Computed values

According to PBEsol, Ti₂PtAl₃ in P3m1, no. 156 has an atomic volume of 16.0 Å³/atom.

According to r2SCAN, MgZnBe₂Se₄ in I4̄, no. 82 has an atomic volume of 20.6 Å³/atom.

According to HSE06+D3, AlPGeS in P3m1, no. 156 has an atomic volume of 22.2 Å³/atom.

At the r2SCAN level, ordered Ge₀.₂Si₀.₈C in Imm2, no. 44 shows an atomic volume of 10.6 Å³/atom.

According to r2SCAN, MgHg₃S₂Te₂ in R3m, no. 160 (+2% biaxial strain in the (0001) plane) has an atomic volume of 30.9 Å³/atom.

At the WC level, sphalerite-type CdTe (+1% biaxial strain in the (111) plane) shows an atomic volume of 34.3 Å³/atom. Experiment gives unstrained CdTe (F-43m) a volume of 34.01 Å³/atom (diffraction).

According to OFR2, Nb₂W₅ in R3̄m, no. 166 has an atomic volume of 16.2 Å³/atom.

According to r2SCAN, Cu₂ZnI₄ in I4̄2m, no. 121 has an atomic volume of 31.4 Å³/atom.

At the PET-OMat-S (machine-learned potential) level, SbRh₃ in Pm3̄m, no. 221 (-2.4% biaxial strain in the (001) plane) shows an atomic volume of 15.1 Å³/atom.

According to optB88-vdW, Lu₂PbI₂ in R3̄m, no. 166 (-2.25% biaxial strain in the (0001) plane) has an atomic volume of 33.9 Å³/atom.

At the HSE06 level, ZrNbGa₄ in F4̄3m, no. 216 shows an atomic volume of 16.2 Å³/atom.

According to rMS-RPBEl, L21 MnPd₂In (at 2.5 GPa) has an atomic volume of 15.9 Å³/atom.